crystal & space group & case & functional & result & measured \\
\hline
ferroelectric lithium niobate & R3c & under 3 GPa & r2SCAN & lattice parameter a 5.088 Å; c-axis length 13.79 Å; calculated density 4.762 g/cm^3; mean nearest-neighbour distance 1.905 Å; shortest Li–neighbor distance in the first coordination shell 2.017 Å; d_max from Li to its first coordination shell 2.208 Å & LiNbO3 (R3c) at ambient pressure: a = 5.148, c = 13.863 Å (single crystal, congruent composition); LiNbO3 (trigonal 3m, R3c) at ambient pressure: density 4.64 g/cm³ (single crystal) \\
TiPt5P & P4/mmm & - & r2SCAN & lattice parameter a 3.933 Å; c-axis length 6.877 Å; calculated density 16.46 g/cm^3; mean nearest-neighbour distance 2.546 Å; shortest Pt–neighbor distance in the first coordination shell 2.452 Å; d_max from Pt to its first coordination shell 2.786 Å & - \\
vanadium diboride & R-3m & uniaxial strain ∥ [0001]: +1.6% & r2SCAN & lattice parameter a 2.924 Å; c-axis length 20.34 Å; calculated density 4.802 g/cm^3; mean nearest-neighbour distance 1.876 Å; shortest B–neighbor distance in the first coordination shell 1.689 Å; d_max from B to its first coordination shell 1.786 Å & unstrained VB2 (P6/mmm): density 5.05 g/cm³ \\
InGaTe & P3m1 & +1% uniaxial strain along [0001] & r2SCAN & lattice parameter a 4.210 Å; c-axis length 5.379 Å; calculated density 6.279 g/cm^3; mean nearest-neighbour distance 2.940 Å; shortest In–neighbor distance in the first coordination shell 3.004 Å; d_max from In to its first coordination shell 3.158 Å & - \\
hexagonal molybdenum phosphide & - & - & r2SCAN & lattice parameter a 3.237 Å; c-axis length 3.180 Å; calculated density 7.304 g/cm^3; mean nearest-neighbour distance 2.454 Å; minimum nearest-neighbour distance for Mo 2.454 Å & a = 3.222, c = 3.191 Å (hexagonal), density 7.2 g/cm³ (X-ray) \\
lithium hydrosulfide & Ama2 & - & HSE06 & lattice parameter a 6.122 Å; cell length b 5.576 Å; c-axis length 5.544 Å; calculated density 1.404 g/cm^3; mean nearest-neighbour distance 1.724 Å; average nearest-neighbor distance for sulfur atoms 1.343 Å & a = 6.157, b = 5.618, c = 5.515 Å (diffraction, on the paper's own axes); LiSH (P42/mmc): density 1.38 g/cm³ \\
MgZn3Se4 & R3m & - & HSE06 & lattice parameter a 4.071 Å; c-axis length 40.02 Å; calculated density 4.651 g/cm^3; mean nearest-neighbour distance 2.478 Å & - \\
Gd2La2ON3 & Pm & - & PBEsol & lattice parameter a 6.164 Å; cell length b 3.559 Å; c-axis length 6.221 Å; calculated density 8.381 g/cm^3; mean nearest-neighbour distance 2.488 Å; lattice parameter β (conventional cell) 109.2 ° & - \\